* Bi2CrIrO6 in No. 99: GGA-PBEsol (remark: doubtful) density of states within about 0.2 eV of the Fermi level 0.155 states/eV per atom, spin polarisation near the Fermi level 68.20 %
* TiAl in No. 221, keeping the TiCu lattice: GGA-PBE theoretical band gap 0.00 eV; vs experimental value: unstrained TiAl (phase not stated): band gap 0 eV (metallic, no gap)
* KTlI2 in No. 164: PW91 hole mass (harmonic mean over directions) 1.093 m_e
* Co2PtNiSi4 in No. 6, -1.5% (001) biaxial strain: GFN1-xTB (tight binding) (remark: doubtful: it relaxed to a cell whose proportions differ from the given one's by over 8%) energy relative to the unstrained cell 3.025 meV/atom, mean in-plane stress, positive in tension -2.862 GPa
* Sb in No. 225: GGA-PBEsol volume 26.2 Å³/atom; vs experimental value: volume 24.49 Å³/atom (diffraction)
* AuCo4GaS8 in No. 216, at a pressure of 4 GPa: B3LYP theoretical band gap 2.01 eV
* antiperovskite MgCCo3 in No. 221, spin polarisation off: GGA-PBE volume 10.7 Å³/atom
* Fe5Co4Ni in No. 123, -0.5% (001) biaxial strain: GGA-PBEsol lattice constant a 2.805 Å, lattice constant c 13.91 Å, density 8.703 g/cm³, mean distance to the nearest neighbour 2.419 Å, shortest distance from Co to its first shell of neighbours 2.410 Å, longest distance from Co to its first shell of neighbours 2.805 Å
* rock-salt AlP: PBE+D3(BJ) bulk modulus 110 GPa; vs experimental value: AlP (F-43m): bulk modulus 95 GPa
* ordered Al1.5Ga0.5O3 in No. 155: PET-MAD-S 1.6 (machine-learned potential) volume 8.8 Å³/atom
* ordered Si0.5Ge0.125Sn0.375 in No. 3, -3% (001) biaxial strain: r²SCAN+rVV10 density of states within about 0.2 eV of the Fermi level 0.027 states/eV per atom
* Chevrel-phase Mo6TlS8: GGA-PBE (remark: doubtful: it includes the strain energy of another functional's geometry) formation energy -0.68 eV/atom
* SrGe2 in No. 164: GGA-PBEsol (remark: without LO-TO splitting) highest zone-center phonon frequency 221 cm-1
* Ba3CdV2O9 in No. 164: PBE+U formation energy -2.68 eV/atom
* Ni7Al2Ga2 in No. 187, -1% (0001) biaxial strain: DFT-LDA density of states within about 0.4 eV of the Fermi level 0.618 states/eV per atom
* alpha-NaS in No. 189, +1% (0001) biaxial strain: GLLB-SC hole mass (harmonic mean over directions) 1.237 m_e
* tetragonal HfO2, -1.5% (001) biaxial strain: GGA-PBEsol mean electron effective mass 0.82 m_e
* Mg2ZnO3 in No. 187, (0001)-plane biaxial strain: +1%, cell clamped out of plane: HSE06@PBE theoretical smallest direct gap 4.185 eV
* δ′-NbN: GGA-PBEsol density 8.499 g/cm³, mean distance to the nearest neighbour 2.195 Å, lattice constant a 2.958 Å, lattice constant c 5.513 Å, shortest distance from Nb to another atom 2.195 Å; vs experimental value: a = 2.968, c = 5.548 Å (hexagonal); NbN (phase not stated): density 8.47 g/cm³
* MgNb2O6 in No. 136, -0.5% (001) biaxial strain: MACE-MPA-0 (machine-learned potential) volume 11.8 Å³/atom; vs experimental value: unstrained MgNb2O6 (Pbcn): volume 11.31 Å³/atom (diffraction)
* In2Al4Sb3As3 in Cm: GGA-PBEsol theoretical smallest direct gap 0.336 eV
* BiNbBr8 in No. 12, +0.75% (001) biaxial strain: DFT-LDA energy relative to the unstrained cell 0.503 meV/atom, mean in-plane stress, positive in tension 0.372 GPa
* CuPt-ordered GaAlAs2 in R3m: PET-OMAD-S+D3(BJ) (machine-learned potential) lowest optical phonon at the zone centre (negative if imaginary) 56.39 cm⁻¹
* zinc-blende ZnSe: DFT-LDA Poisson's ratio (Hill average) 0.309, longitudinal speed of sound in a polycrystal 4.528 km/s, transverse speed of sound in a polycrystal 2.381 km/s, elastic Debye temperature 285.0 K; vs experimental value: Poisson's ratio 0.28 (sphalerite, CVD material), longitudinal speed of sound 4.37 km/s, transverse speed of sound 2.46 km/s, Debye temperature 270 K (cubic, single crystal)
* Cu2InGaO4 in P2/m: DFT-LDA (remark: without LO-TO splitting) highest zone-center phonon frequency 706 cm-1
* CaCrMoO6 in P312: GGA-PBEsol density of states within about 0.2 eV of the Fermi level 0.559 states/eV per atom, spin polarisation near the Fermi level 100 %, largest spin moment on one atom 1.874 μB
* Zn2As3I in C2/c, on the lattice of Hg2As3I: HSE06@PBE theoretical smallest direct gap 1.596 eV
* PbTiO3 in No. 160: GGA-PBE hole mass (harmonic mean over directions) 0.581 m_e
* NiCo2Si6 in No. 164, at a pressure of 5 GPa: GGA-PBE theoretical band gap 0.00 eV
* PbGeBi2 in R3m: rev-vdW-DF2 density of states within about 0.2 eV of the Fermi level 0.511 states/eV per atom, mean Fermi velocity 7.159 10⁵ m/s
* ordered Mg0.125Zn0.875O in No. 38: AM05 hole mass (harmonic mean over directions) 0.543 m_e
* ordered In0.5Al1.5O3 in No. 8, (010)-plane biaxial strain: +2.4%, cell clamped out of plane: r²SCAN energy relative to the unstrained cell 15.03 meV/atom, mean in-plane stress, positive in tension 9.489 GPa